Crystal, Symmetry, System, Theory, Remark, Result, measured
Zn₃S₂Te, I4̄m2, -, GGA-PBE, doubtful, hole effective mass (harmonic mean over directions) 0.273 m_e, -
CSi₃, P2₁/m, -, GGA-PBEsol, without LO-TO splitting, top zone-centre optical mode 813 cm-1, -
AgIn, P6̄m2, +4.5% (0001) biaxial strain, r2SCAN+rVV10, -, volume 21.2 Å^3/atom, -
zincblende zinc sulfide, -, 3 GPa, Stillinger-Weber (force field), -, volume 19.2 Å^3/atom, ZnS (F-43m) at ambient pressure: volume = 19.09 Å³/atom (diffraction)